| formula | space group | theory | remark | energy of formation [eV per atom] | measured |
|---|---|---|---|---|---|
| Mg3PAs | Pmm2 | r²SCAN | - | -0.73 | - |
| B11 TiCu | - | MACE-MPA-0 (machine-learned potential) | - | -0.14 | formation enthalpy -22.25 kJ/mol (calorimetry) |
| Mg2MoN2F | P-6m2 | PET-MAD-S 1.6 (machine-learned potential) | - | -1.40 | - |
| ordered Si2.5Ge0.5C2 | R3m | PBE+rVV10L | doubtful: it includes the strain energy of another functional's geometry | -0.02 | - |
| Ge3Hf3N8 | Pm | PET-OMat-S (machine-learned potential) | - | -0.77 | - |
| CoIr2Si6 | I4/mmm | SCAN | doubtful: it includes the strain energy of another functional's geometry | -0.52 | - |
| cubic perovskite SrNbO3 | - | GGA-PBEsol | - | -2.95 | - |
| ordered CdS0.2Se0.4Te0.4 | R3m | GGA-PBE | doubtful: it includes the strain energy of another functional's geometry | -0.37 | - |